First-principles data

1. Nb3Au [Pm-3n]: LDA density of electronic states g(E) within roughly 0.2 eV on either side of the Fermi level 1.392 states/eV per atom
2. wurtzite zinc selenide, (0001) plane strained biaxially by +3%, remaining dimensions unchanged: HSE06@PBE computed E_gap 2.1 eV [experiment: unstrained ZnSe (wurtzite, P63mc): band gap = 2.8 eV (0 K, direct)]
3. FeRu3PtNi3 [P-4m2]: PBE computed E_gap 0.0 eV
4. atokite (SnPd3), +0.5% strain applied along the [111] axis: PBEsol (remark: without LO-TO splitting) highest phonon wavenumber at q = 0 (without LO–TO splitting) 207 1/cm
5. trigonal GaInCu2O4 [#164]: MACE-MPA-0 (machine-learned potential) atomic volume 13 Å^3/atom
6. monoclinic Cd4SSeTe2 [#6]: optB88-vdW (remark: doubtful: it includes the strain energy of another functional's geometry) heat of formation -0.5 eV/atom
7. monoclinic Al2LuScO6 [#14]: PBEsol atomic volume 11 Å^3/atom
8. fluorite-type cobalt disilicide [#225]: optB86b-vdW atomic volume 13 Å^3/atom [experiment: volume = 12.87 Å³/atom (diffraction)]
9. trigonal ZnMgPI [#156], ε_biax = +1.6% in the (0001) plane: PBE strain energy E_s 4.054 meV per atom, average in-plane normal stress (+ tensile, − compressive) 1.318 GPa
10. stannite Cu2HgSiTe4 [I-42m]: PW91 heat of formation -0.1 eV/atom
11. hexagonal GaNi2 [#194]: PBE (remark: doubtful) density of electronic states g(E) within roughly 0.2 eV on either side of the Fermi level 0.480 states/eV per atom
12. orthorhombic WTaC2 [#25], (001) plane strained biaxially by +2%, remaining dimensions unchanged: r2SCAN nearest-neighbor distance averaged over all atoms 2.246 Å, min. C–1NN distance 2.218 Å, longest C–neighbour distance in the first coordination sphere 2.296 Å